Calculated properties

| formula | space group | case | theory | result | measured |
|---|---|---|---|---|---|
| Ba3 Bi1 Sn4 | I4/mcm | - | r²SCAN+rVV10 | mass density 6.43 g/cm³; signed distance to the hull of all other phases (positive above) 17 meV/atom; crystal binding energy relative to isolated atoms 3.69 eV per atom; electronic density of states at the Fermi level N(E_F) 0.56 per eV per atom | - |
| Cd1 Mg1 S4 Zn2 | I-42m | - | r2SCAN meta-GGA | mass density 3.79 g/cm³; signed distance to the hull of all other phases (positive above) 25 meV/atom; crystal binding energy relative to isolated atoms 3.28 eV per atom | - |
| CaMg4Zn | Pmma | - | DFT (PBEsol) | average volume per atom 23.6 Å^3/atom | - |
| Ruddlesden-Popper Sr3Mo2O7(001) | I4/mmm | - | r2SCAN meta-GGA | WF 1.58 eV | - |
| La4IrAl | F-43m | - | r2SCAN meta-GGA | computed E_g 0.00 eV | - |
| Al1 Nb1 Pd2 | P4/mmm | - | r2SCAN meta-GGA | E_f -0.62 eV per atom | - |
| Bi2 Hg1(0001) | P-3m1 | - | r²SCAN+rVV10 | WF 4.03 eV | - |
| Ba2 Bi1 Sb2 | Immm | temperature: 700 | PET-MAD corrected by r²SCAN+rVV10, by classical dynamics | mean α_L (300–700 K) from MD with a DFT-corrected interatomic potential 19.6 ppm/°C | - |
| wurtzite InP | P63mc | - | r²SCAN+rVV10 | mass density 4.75 g/cm³; signed distance to the hull of all other phases (positive above) -247 meV/atom; crystal binding energy relative to isolated atoms 3.44 eV per atom | InP (F-43m): cohesive energy = 158.6 kcal/mol; InP (cubic -43m, F-43m): density = 4787 kg/m³ |
| C3 Cd1 Hf4 | P63/mmc | - | r2SCAN meta-GGA | average volume per atom 15.1 Å^3/atom | - |
| Cl5 Gd1 K2 | Pnma | - | r²SCAN+rVV10 | incompressibility 25 GPa | - |
| Ag3 Ga1 Mg1 | P21/c | - | r²SCAN, with independent particles | 193 nm k value of the film 1.38; index of refraction of the film at 193 nm 0.83 | - |
| Sc4ZrN4 | I4/m | - | r²SCAN, at 300 K with vibrations | mean atomic volume at T = 300 K (r²SCAN, lattice vibrations included) 13.06 Å^3/atom | - |
| Heusler Au2HfIn | - | - | the bands' velocities (r²SCAN, with PBEsol's spin-orbit correction) | Drude plasma frequency from r2SCAN, SOC-corrected where applicable 5.67 eV | - |
| Cu1 Na1 Sr1 | Cmcm | - | r²SCAN, Reuss's bound at 300 K | bulk modulus in the Reuss approximation at T = 300 K from the r2SCAN meta-GGA 11.1 GPa | - |
| Ba2ZnSb2 | Ibam | - | HSE06 hybrid DFT | net spin moment 0.00 μB per atom | - |
| Ba1 Mg2 O8 P2 | R-3 | - | r2SCAN meta-GGA | shear modulus G 56 GPa; modulus of elasticity 135 GPa | - |
| As4 Cd1 Sn2 Zn1 | I-4 | temperature: 300, mass of: Sn, mass: 207.2 | Boltzmann equation in r²SCAN+rVV10, with Sn's mass set to 207.2 | relative coherence contribution to the lattice thermal conductivity at 300 K (BTE, r2SCAN, one element's mass changed) 0.55 %; r2SCAN BTE 4ph share of heat-carrying phonon scattering at T = 300 K with mass substitution on one element 22.6 %; Λ_50 at 300 K (phonon BTE, r2SCAN, mass of one element changed) 342.6 nm; lattice thermal conductivity along the a axis at 300 K from the Boltzmann transport equation in r2SCAN with the atomic mass of one element changed 12.39 W/m·K; r2SCAN lattice thermal conductivity κ_lat in the b direction at 300 K from the Boltzmann transport equation with one element's mass altered 12.39 W/m·K; phonon thermal conductivity in the c direction at 300 K from the BTE with r2SCAN force constants and one element assigned a different mass 12.23 W/m·K | - |
| langasite-type STGS | - | - | HSE06 hybrid DFT | computed direct band gap 5.90 eV; mass density 5.08 g/cm³; signed distance to the hull of all other phases (positive above) -14 meV/atom | density = 5.12 g/cm³ (langasite type, single crystal, 298 K) |
| ScHf4TaGe4 | P4/m | - | r2SCAN meta-GGA | average volume per atom 18.4 Å^3/atom | - |
| bixbyite scandium(III) oxide | - | - | r²SCAN0 | E_f -3.95 eV per atom | formation enthalpy = -1910.6 kJ/mol |
| Sr2SnO4 | Pbam | - | HSE06 hybrid DFT | computed E_g 4.14 eV | Sr2SnO4 (Cmce): optical gap = 4.6 eV (roughly, at an unstated temperature, by optical absorption) |
| Ni5 Pt3 | P4/mmm | - | r2SCAN meta-GGA | E_f -0.07 eV per atom | - |
| ordered Hg0.25Zn0.75Te | I-42m | temperature: 300, mass of: Hg, mass: 65.4 | Boltzmann equation in r²SCAN, with Hg's mass set to 65.4 | orientation-averaged phonon thermal conductivity at 300 K from the Boltzmann transport equation using r²SCAN and a modified mass for one element 6.06 W/m·K; maximum directional κ_L at 300 K from the r2SCAN phonon Boltzmann transport equation with one element's mass modified 6.21 W/m·K; r2SCAN BTE phonon thermal conductivity κ_ph in the direction of poorest heat conduction at 300 K, with one element assigned a different mass 5.75 W/m·K; r2SCAN-BTE phonon thermal conductivity anisotropy factor (highest/lowest direction) at 300 K after changing the atomic mass of one element 1.08; isotopically pure average lattice thermal conductivity at 300 K (r2SCAN, BTE, one element's mass changed) 6.15 W/m·K; mean fractional linewidth ⟨Γ/ω⟩ at T = 300 K from the phonon BTE (r2SCAN, one element assigned a different mass) 1.52 % | - |
| lutetium tellurate | P42/mnm | - | HSE06 hybrid DFT | computed direct band gap 4.70 eV; computed E_g (with SOC) 4.71 eV; mass density 8.10 g/cm³; signed distance to the hull of all other phases (positive above) 52 meV/atom | - |
| Zn3MnS4 | P3m1 | - | r2SCAN meta-GGA | mass density 3.93 g/cm³; signed distance to the hull of all other phases (positive above) 10 meV/atom; crystal binding energy relative to isolated atoms 3.44 eV per atom | - |
| Ag1 Al3 As2 Se2 | P-4m2 | - | HSE06 with spin-orbit coupling where it matters, at 300 K | electron density-of-states effective mass (HSE06) 0.17 m₀ | - |
| NaCl-type zinc(II) sulfide | - | - | r2SCAN meta-GGA | net spin moment 0.00 μB per atom | - |
| LaAu3Si2 | C2/m | - | r2SCAN meta-GGA | E_f -0.56 eV per atom | - |
| Bi1 Ga1 Se3 | P21/m | - | r²SCAN+rVV10 | average volume per atom 29.0 Å^3/atom | - |
| FeSi4P4 | P1 | - | r2SCAN meta-GGA | incompressibility 120 GPa | - |
| Sr3Al2O6 | I4/mmm | - | Boltzmann equation in r²SCAN | coherence fraction κ_C/(κ_P + κ_C) at 300 K from r2SCAN BTE calculations 5.48 %; ratio of maximum to minimum directional lattice thermal conductivity at 300 K from the Boltzmann transport equation with the r2SCAN functional 1.61; minimum principal component of κ_ph(300 K) from the BTE at the r²SCAN level 6.32 W/m·K; mean ratio of phonon line width to phonon frequency at 300 K (DFT-BTE, r2SCAN) 1.79 %; mean κ_lat at T = 300 K obtained by solving the phonon Boltzmann equation with r2SCAN force constants 8.90 W/m·K | - |